{"compound": "lanthanum palladium gallium arsenide (La2Pd4GaAs3)", "space_group": "P-4m2", "system": "neutral As-on-Pd antisite defect (As_Pd) (site 2 of 3), relative to the pure elements, supercell of 30 atoms", "method": "DFT-HSE06", "remark": "doubtful: it includes the strain energy of another functional's geometry", "formation energy [eV]": 1.96}
{"compound": "(1 0 0)-oriented intermetallic MnFe3 surface", "space_group": "I4/mmm", "system": "thickness t = 5.1 Å", "method": "DFT-PBEsol", "remark": "doubtful", "E_vac − E_F [eV]": 4.72}
{"compound": "yttrium gold silicide (YAuSi)", "space_group": "Pnma", "method": "DFT-PBEsol", "atomic volume [Å³ per atom]": 19.1, "lab value": "YAuSi (P63mc): volume 20.03 Å³/atom (diffraction)"}
{"compound": "bismuth copper oxide (Bi2CuO4)", "space_group": "I4/mmm", "system": "Au replacing Cu (Au_Cu), on 1 of 5 sublattice sites", "method": "DFT-HSE06", "remark": "doubtful: it includes the strain energy of another functional's geometry", "substitutional energy [eV]": 0.64}
{"compound": "Mg2PtSn", "space_group": "P4/mmm", "method": "MACE-MPA-0 (machine-learned potential)", "atomic volume [Å³ per atom]": 19.6}
{"compound": "(1 0 0)-oriented intermetallic Ni2AuZn surface", "space_group": "Pmmn", "system": "thickness t = 10.6 Å", "method": "DFT (LDA)", "average DOS within approximately ±0.2 eV of the Fermi level [states/eV per atom]": 1.044}
{"compound": "(11-20)-oriented intermetallic PdNiCu2 surface", "space_group": "R-3m", "system": "thickness t = 6.5 Å", "method": "AM05", "average DOS within approximately ±0.2 eV of the Fermi level [states/eV per atom]": 1.016, "spin polarization P close to the Fermi level [%]": -30.40, "maximum local spin moment [μB]": 0.362}
{"compound": "intermetallic VFePt2", "space_group": "P4/mmm", "system": "neutral vanadium vacancy (Vac_V), 32-atom simulation cell", "method": "DFT-r2SCAN", "remark": "doubtful", "average DOS within approximately ±0.4 eV of the Fermi level [states/eV per atom]": 0.540, "spin polarization P close to the Fermi level [%]": -66.36, "total magnetic moment per cell [μB]": 11.6, "maximum local spin moment [μB]": 3.264}
{"compound": "Au5SiSb", "space_group": "P4/mmm", "system": "neutral Si interstitial, 28-atom cell, from the pure elements", "method": "DFT (LDA)", "remark": "doubtful: it includes the strain energy of another functional's geometry", "formation energy [eV]": 1.48}
{"compound": "Fr2AgSbCl6", "space_group": "Fm-3m", "system": "neutral Cl vacancy (V_Cl), 30-atom simulation cell", "method": "DFT-r2SCAN", "total magnetic moment per cell [μB]": 1, "maximum local spin moment [μB]": 0.378}
{"compound": "Sr6RhGa2", "space_group": "P31m", "system": "In substituting for Ga, 1 in 6", "method": "v2-sregTM", "average DOS within approximately ±0.4 eV of the Fermi level [states/eV per atom]": 0.754}
{"compound": "D019 Ti3Sn", "system": "vanadium replacing Sn, on 1 of 6 sublattice sites", "method": "r2SCAN+D3(BJ)+SOC", "average DOS within approximately ±0.4 eV of the Fermi level [states/eV per atom]": 1.057}
{"compound": "intermetallic SrAgCu2", "space_group": "R3m", "method": "PET-MAD-S 1.6 (machine-learned potential)", "atomic volume [Å³ per atom]": 21.4}
{"compound": "famatinite-type Cu3AsSe4", "system": "Fe replacing As (Fe_As), on 1 of 4 sublattice sites", "method": "DFT-r2SCAN", "a-axis lattice constant [angstrom]": 5.542, "length of lattice vector c [angstrom]": 11.03, "mean distance between the dopant and its 4 nearest neighbours [angstrom]": 2.372, "change in average atomic volume [%]": -1.106}
{"compound": "(11-20)-oriented intermetallic CoPt3 surface", "space_group": "R-3m", "system": "thickness t = 4.1 Å", "method": "DFT-r2SCAN", "average DOS within approximately ±0.2 eV of the Fermi level [states/eV per atom]": 0.862, "spin polarization P close to the Fermi level [%]": -62.67, "maximum local spin moment [μB]": 2.246}
{"compound": "lutetium vanadium oxide (LuVO4)", "space_group": "P2/c", "system": "(0 0 1) surface plane, thickness t = 7.6 Å", "method": "DFT-PBEsol", "CBM depth below vacuum [eV]": 4.93}
{"compound": "yttrium rhenium nickel silicide (Y2Re3NiSi4)", "space_group": "P-4m2", "method": "DFT-HSE06", "theoretical E_g [eV]": 0.00}
{"compound": "(11-20)-oriented Zn3S2Se surface", "space_group": "P3m1", "system": "thickness t = 3.9 Å", "method": "DFT-PBEsol", "surface formation energy [J/m²]": 0.38}
{"compound": "Ga2AlB2P5", "space_group": "Cm", "method": "DFT-HSE06", "enthalpy of formation [eV per atom]": -0.38}
{"compound": "(1 1 0)-oriented intermetallic Y3PdAg2 surface", "space_group": "P4/mmm", "system": "thickness t = 10.0 Å", "method": "optB88-vdW", "remark": "doubtful: it includes the strain energy of another functional's geometry", "surface formation energy [J/m²]": 1.14}
{"compound": "BaSr8Ca4", "space_group": "I4/m", "system": "(100) surface, 14.8 Å film", "method": "r2SCAN+SOC", "E_vac − E_F [eV]": 2.59}
{"compound": "barium calcium magnesium germanide (Ba2CaMgGe2)", "space_group": "Pmc21", "method": "DFT-HSE06", "atomic volume [Å³ per atom]": 31.0}
{"compound": "(1 1 0)-oriented intermetallic Pd3NiCu2 surface", "space_group": "P4/mmm", "system": "thickness t = 8.3 Å", "method": "HISS", "remark": "doubtful: the cells may be in different spin or electronic states, so their differences needn't come from the stated change", "E_vac − E_F [eV]": 4.93}
{"compound": "Na3SbCo2O6", "space_group": "C2/m", "system": "(010) surface, 4.5 Å film", "method": "BLYP", "remark": "doubtful: it includes the strain energy of another functional's geometry", "surface formation energy [J/m²]": 0.66}
{"compound": "InGa7P6As2", "space_group": "Cm", "method": "DFT-HSE06", "theoretical maximum bandgap in the neighbourhood of the Fermi energy [eV]": 1.944, "theoretical gap between the highest occupied and lowest unoccupied levels [eV]": 1.944}
{"compound": "β-RbCuC2", "method": "DFT-PBEsol", "atomic volume [Å³ per atom]": 24.2, "lab value": "volume 24.47 Å³/atom (diffraction)"}
{"compound": "titanium molybdenum nitride (Ti4MoN4)", "space_group": "I4/m", "method": "DFT-PBEsol", "B_0 [GPa]": 277}
{"compound": "intermetallic Fe2Ni3", "space_group": "C2/m", "method": "DFT-r2SCAN", "a-axis lattice constant [angstrom]": 7.857, "b [angstrom]": 3.513, "length of lattice vector c [angstrom]": 5.562, "density ρ [g/cc]": 8.625, "avg. NN distance r_NN [angstrom]": 2.457, "lattice parameter β (conventional cell) [°]": 133.8}
{"compound": "(1 1 0)-oriented cubic LiI surface", "system": "thickness t = 4.2 Å", "method": "MS-PBEl", "surface formation energy [J/m²]": 0.06}
{"compound": "alpha-Nb2C", "space_group": "Pnma", "system": "Pb replacing Nb (Pb_Nb) (site 2 of 2), on 1 of 16 sublattice sites", "method": "DFT-PBEsol", "average DOS within approximately ±0.4 eV of the Fermi level [states/eV per atom]": 0.471}
{"compound": "MgCd7Se6Te2", "space_group": "C2", "system": "neutral Li interstitial (Li_i), relative to the pure elements, supercell of 32 atoms", "method": "DFT-PBEsol", "remark": "doubtful: it relaxed to a cell whose proportions differ from the given one's by over 8%", "formation energy [eV]": -0.22}
{"compound": "iron cobalt nickel boride (FeCo2NiB4)", "space_group": "Pm", "system": "Cr replacing Fe (Cr_Fe), on 1 of 4 sublattice sites", "method": "BEEF-vdW", "remark": "doubtful: it includes the strain energy of another functional's geometry", "substitutional energy [eV]": 0.19}